Calculated properties

Compound	Space group	Case	Theory	Result	lab value
α-Co	-	-	DFT-PBE	largest atomic moment 1.69 μB; magnetisation 1.73 T; size of the spin polarisation at Fermi level 64 %; lead of parallel spins over the best other order 101 meV per magnetic atom	ordered moment = 1.72 μB (for Co, 0 K, neutron diffraction), saturation magnetisation = 1.817 T (low-temperature limit)
Ti2NiOs	Fm-3m	-	DFT-r2SCAN	density 10.13 g/cm³; energy above competing phases 33 meV/atom; cohesive energy 6.11 eV/atom; states at Fermi level 0.40 per eV per atom	-
CsLaCuSe3	Cmcm	no spin	r2SCAN+rVV10	formation energy -1.4 eV/atom	-
PH2F3	R3, rhombohedral	-	r2SCAN+D4	net magnetic moment 0.0 μB/atom	-
CaLu2O4	Cmcm	-	DFT-PBE	volume 14 Å³/atom	CaLu2O4 (Pnma): volume = 13.29 Å³/atom (diffraction)
CsNbOBr4	C2, monoclinic	-	DFT-HSE06	theoretical band gap 2.9 eV	-
Y4Co4Ga	C2/m	-	DFT-r2SCAN	formation energy -0.2 eV/atom	-
KAuH3	I4/mmm, tetragonal	-	DFT-r2SCAN	volume 14 Å³/atom	-
CsUNbO6	P2_1/c, monoclinic	-	r2SCAN+rVV10	formation energy -3.0 eV/atom	-
MgTiPd2	Fm-3m, cubic	-	DFT-PBE	net magnetic moment 0.0 μB/atom	-
Lu2ThS4	P2/m, monoclinic	-	DFT-r2SCAN	volume 24 Å³/atom	-
ZrO2	P4_2/nmc, tetragonal	-	r2SCANh	volume 11 Å³/atom	volume = 11.16 Å³/atom (diffraction)